Calculated properties

According to MACE-MPA-0 (machine-learned potential), Pd$_6$Ge$_2$Si (space group P$\bar{6}$, No. 174) has a formation energy of -0.59 eV/atom.

According to GGA-PBEsol, Ga$_3$In$_2$YSc$_3$N$_9$ (space group P31m, No. 157) (uniaxial strain ∥ [1$\bar{1}$00]: -1%) (remark: doubtful) has a hole mass (harmonic mean over directions) of 0.844 m_e.

According to GGA-PBEsol, 2H-AlAgO$_2$ has a volume of 11.0 Å³/atom. Experiment gives it a volume of 11.09 Å³/atom (diffraction).

According to r²SCAN, CsMgF3 (space group Pm-3m) has a formation energy of -3.46 eV/atom.